SrBi2TiO6 (R32, No. 155) by LAK → enthalpy of formation -2.10 eV atom⁻¹
AuCuSnSb (P3m1, No. 156) by DFT (PBE) (remark: without LO-TO splitting) → highest optical phonon frequency at Γ 186 cm^-1
InGaAs2 (P3m1, No. 156), (0001)-plane biaxial strain: -0.8% by MACE-MPA-0 (machine-learned potential) → cell volume per atom 26.5 Å³/atom
TaRuCoAl (P4mm, No. 99), ε_biax = +1.5% in the (001) plane, all other strains zero by WC → DOS within ~0.2 eV of E_F 0.535 states/eV per atom, average v_F 3.228 10⁵ m/s
Ag2PbGeS4 (C2/m) by DFT (PBE) → cell volume per atom 20.3 Å³/atom
LaNi4Cu (P-6m2), +0.5% uniaxial strain along [0001] by DFT (PBEsol) → mean lateral strain ε_lat -0.153 %
In3Ga2AlP6 (Cm, No. 8) by DFT-LDA → lattice parameter a 20.68 Å, b 3.971 Å, unit cell dimension c 6.890 Å, D_calc 4.336 g/cc, average nearest-neighbor distance 2.385 Å, angle between the a and c axes of the conventional cell 109.4 °
LaLuAl2O6 (P4/mmm, No. 123), P = 5 GPa by DFT (PBEsol) (remark: doubtful) → harmonic mean of the directional hole effective masses 0.836 m_0
WGePbO6 (P2) by LAK → electron effective mass 1.25 m_0
SnGeSi2O8 (P3m1, No. 156) by rigid-ion Morse (force field) (remark: without LO-TO splitting) → highest optical phonon frequency at Γ 1095 cm^-1
In2GaAlN4 (P3m1, No. 156), P = 6 GPa by DFT (PBE) → lattice parameter a 3.321 Å, unit cell dimension c 10.95 Å, D_calc 6.074 g/cc, average nearest-neighbor distance 1.968 Å, smallest first-neighbour distance of aluminum 1.856 Å, maximum distance from Al to its first-shell neighbors 1.989 Å
BiLaO3 (R3c), at 5 GPa by AM05 → calculated minimum direct energy gap 3.367 eV
ScMg3 (Pm-3m, No. 221) by DFT (PBE) → bulk modulus 43 GPa
Zn2STe (P3m1, No. 156), (11-20)-plane biaxial strain: -2.25% by revPBE → calculated minimum direct energy gap 0.359 eV
Mo6CoCu (Pm-3, No. 200) by MS2 → DOS within ~0.2 eV of E_F 1.205 states/eV per atom
HfCl4 (P2/c), +2.25% shear strain between [010] and [001] by PET-MAD-S 1.6+D3(BJ) (machine-learned potential) → energy difference ΔE with respect to the unstrained lattice 0.509 meV atom⁻¹, shear stress 0.262 GPa
TlNaI2 (P4/mmm, No. 123) by r2SCAN meta-GGA → calculated minimum direct energy gap 2.777 eV
Ti2TaNbN4 (R3m, No. 160) by r2SCAN meta-GGA → cell volume per atom 10.1 Å³/atom
tetragonal PbTiO3 (P4mm), at 8 GPa by AM05 → cell volume per atom 11.8 Å³/atom [experimental value: PbTiO3 (P4mm) at ambient pressure: volume = 12.67 Å³/atom (158 K, diffraction)]
rutile germania, uniaxial strain ∥ [001]: -4.5% by GW (G0W0@PBE) → calculated minimum direct energy gap 4.024 eV [experimental value: unstrained GeO2 (rutile, P42/mnm): band gap = 4.6 eV]
In2Ag3Ge2 (C2/m, No. 12) by PET-OMat-S (machine-learned potential) (remark: doubtful) → bulk modulus 53 GPa
W2TiIrO8 (Cmm2) by DFT (PBEsol) → cell volume per atom 10.9 Å³/atom
HfTiO4 (hafnium titanate) (Pmmn, No. 59), P = 5 GPa by DFT (PBE) (remark: doubtful) → harmonic mean of the directional hole effective masses 1.153 m_0
TaSiC2 (P3m1) by PET-OMAD-S (machine-learned potential) → cell volume per atom 12.2 Å³/atom